{"compound": "strontium tin oxide (SrSnO₃)", "space_group": "R3̄", "method": "PBEsol+D3(BJ)", "computed electronic band gap [eV]": 2.85, "experiment": "SrSnO3 (perovskite, Pnma): optical gap 4.06 eV"}
{"compound": "lithium metagermanate (Li₂GeO₃)", "space_group": "Cmc2₁", "system": "on the lattice of Li2SiO3", "method": "DSH", "computed electronic band gap [eV]": 7.86, "experiment": "unstrained Li2GeO3 (Cmc21): optical gap 6.0 eV"}
{"compound": "1T-platinum(IV) selenide", "space_group": "P3̄m1", "system": "+0.5% uniaxial strain along [11-20]", "method": "MS1", "computed electronic band gap [eV]": 0.00, "experiment": "PtSe2 (1T, P-3m1): band gap 0.62 eV (film, bilayer, scanning tunneling spectroscopy)"}
{"compound": "ferroelectric orthorhombic hafnium(IV) oxide", "system": "-4.5% uniaxial strain along [001], other dimensions held", "method": "vdW-DF3-opt2", "computed electronic band gap [eV]": 4.48, "experiment": "unstrained HfO2 (monoclinic, P21/c): band gap 5.8 eV"}
{"compound": "manganese fluorotitanate (MnTiF₆)", "space_group": "Fm3̄m", "method": "HSE06", "computed electronic band gap [eV]": 3.98}
{"compound": "NbMo₂C", "space_group": "Cmcm", "system": "on the lattice of NbV2C", "method": "HSE12s", "computed electronic band gap [eV]": 0.00}
{"compound": "K₃O₄Br", "space_group": "I4/mmm", "method": "AM05", "computed electronic band gap [eV]": 0.00}
{"compound": "CaYIr4", "space_group": "F-43m", "system": "+2% biaxial strain in the (001) plane", "method": "PBEsol", "computed electronic band gap [eV]": 0.00}
{"compound": "La8Se3S9", "space_group": "Pm", "method": "PBEsol", "computed electronic band gap [eV]": 0.69}
{"compound": "pyrite-type GeN₂", "space_group": "Pa3̄", "method": "LDA", "computed electronic band gap [eV]": 2.46}
{"compound": "ordered AlP₀.₂As₀.₂Sb₀.₆", "space_group": "Imm2", "system": "at 1 GPa", "method": "GW (G₀W₀@PBEsol)", "computed electronic band gap [eV]": 1.53}
{"compound": "discandium trisulfide (Sc₂S₃)", "space_group": "Immm", "system": "on the lattice of Sc2Se3", "method": "HSE06", "computed electronic band gap [eV]": 2.43, "experiment": "unstrained Sc2S3 (Fddd): band gap 2.8 eV"}
{"compound": "Sr₃BSbO₃", "space_group": "P6₃/mmc", "method": "r2SCAN", "computed electronic band gap [eV]": 2.59}
{"compound": "NaKTe", "space_group": "F-43m", "method": "HSE06", "computed electronic band gap [eV]": 2.82}
{"compound": "Pd₆Ag₂B", "space_group": "Fm3̄m", "method": "rev-vdW-DF2", "computed electronic band gap [eV]": 0.00}
{"compound": "Tl4AgBr3I2", "space_group": "C2/m", "method": "DD-RSH-CAM+SOC", "computed electronic band gap [eV]": 3.17}
{"compound": "Sc2Y", "space_group": "I4/mmm", "method": "r2SCAN", "computed electronic band gap [eV]": 0.00}
{"compound": "YAlN₂", "space_group": "C2/m", "method": "HSE06", "computed electronic band gap [eV]": 3.02}
{"compound": "tetragonal strontium titanium trioxide", "system": "+3.6% shear strain between [110] and [001]", "method": "DD-RSH-CAM", "computed electronic band gap [eV]": 4.35, "experiment": "unstrained SrTiO3 (perovskite, I4/mcm): band gap 3.22 eV (single crystal, 8 K, photoluminescence)"}
{"compound": "PtCuAl₂", "space_group": "Cm", "method": "HSE06", "computed electronic band gap [eV]": 0.00}
{"compound": "MgY₄Se₇", "space_group": "Cm", "system": "+1% uniaxial strain along [010]", "method": "vdW-DF-cx", "computed electronic band gap [eV]": 0.65}
{"compound": "TlZnInI₂Br₄", "space_group": "C2", "method": "HSE06", "computed electronic band gap [eV]": 3.14}
{"compound": "CeSnO₄", "space_group": "P4/mmm", "system": "1 + 1 superlattice", "method": "HISS", "computed electronic band gap [eV]": 2.76}
{"compound": "CsKAuP", "space_group": "P2₁/m", "system": "at 2 GPa", "method": "PBEsol", "computed electronic band gap [eV]": 0.68}